Computed values

Crystal & Space group & Case & Functional & Remark & Result & experiment \\
\hline
FeCoPtPd & Pmmm, no. 47 & - & EAM (force field) & - & shear modulus (Hill average) 59.82 GPa; Young's modulus (Hill average) 163.8 GPa; Poisson's ratio (Hill average) 0.369; longitudinal speed of sound in a polycrystal 4.656 km/s; transverse speed of sound in a polycrystal 2.118 km/s; elastic Debye temperature 302.6 K & - \\
face-centered tetragonal In & - & +3% [001] uniaxial strain & SCAN & doubtful: the k-mesh, or the interpolation on it, may be too coarse & energy relative to the unstrained cell 1.294 meV/atom; uniaxial stress, positive in tension -0.123 GPa & - \\
Ti3PtB4 & Pmmm, no. 47 & in the V3PtB4 lattice & PBEsol & - & calculated band gap 0.0 eV & - \\
Rb2TeSeS4 & P1, no. 1 & - & HSE06 & - & lattice constant a 6.332 Å; lattice constant b 6.260 Å; lattice constant c 7.360 Å; density 3.221 g/cm³; mean distance to the nearest neighbour 2.464 Å; shortest distance from Te to its first shell of neighbours 2.628 Å & - \\
Al2InGaSe2S2 & Cm, no. 8 & Cm configuration, 0% heteroatomic pairs & r²SCANh & - & calculated band gap 2.3 eV & - \\
V2TiZr2N5 & R3m, no. 160 & +0.75% [0001] uniaxial strain & SG4 & - & density of states within about 0.2 eV of the Fermi level 0.497 states/eV per atom; energy relative to the unstrained cell 0.454 meV/atom; uniaxial stress, positive in tension 2.393 GPa & - \\
TaW3S7Se & P3m1, no. 156 & - & rev-vdW-DF2 & - & volume 19 Å³ per atom & - \\
Th3P4-type U3Sb4 & - & +2.4% (111) biaxial strain & PBEsol & - & lattice constant a 9.036 Å; density 10.83 g/cm³; mean distance to the nearest neighbour 3.061 Å; shortest distance from U to its first shell of neighbours 3.058 Å; longest distance from U to its first shell of neighbours 3.220 Å; strain normal to the (111) plane -2.084 % & unstrained U3Sb4 (I-43d): a = 9.095 Å (diffraction) \\
SnSb2Te4 & R-3m, no. 166 & +1.5% strain along [1-100], no Poisson relaxation & rev-vdW-DF2 & - & energy relative to the unstrained cell 1.664 meV/atom; uniaxial stress, positive in tension 1.081 GPa & - \\
CoCu4Al7 & Cmm2, no. 35 & - & LDA & doubtful: it includes the strain energy of another functional's geometry & energy of formation -0.2 eV per atom & - \\
Ti6SiC2F6 & P-31m & - & PBEsol+DMFT & - & largest lasting moment of a d shell in the paramagnet 0.096 μB; largest instantaneous moment of a d shell 1.498 μB; mass enhancement of the quasiparticles 1.220 & - \\
NaTbSe2 & R-3m, no. 166 & - & WC & - & net moment 1.5 μB per atom & - \\
B2SbAs & Cm, no. 8 & +2% [100] uniaxial strain & HSE06 & - & calculated smallest direct gap 1.200 eV; hole mass (harmonic mean over directions) 0.280 m_e; energy relative to the unstrained cell 4.997 meV/atom; uniaxial stress, positive in tension 5.085 GPa & - \\
SrHOCl & P63mc & +1.5% biaxial strain in the (11-20) plane & PBEsol & - & mean electron mass 0.40 electron masses & - \\
GaP & Pa-3, no. 205 & - & r2SCAN & - & calculated band gap 0.5 eV & GaP (phase not stated): band gap = 2.34 eV (77 K) \\
ZrMn2Cu3 & P4/mmm & - & MACE-MPA-0 (machine-learned potential) & - & energy of formation 0.1 eV per atom & - \\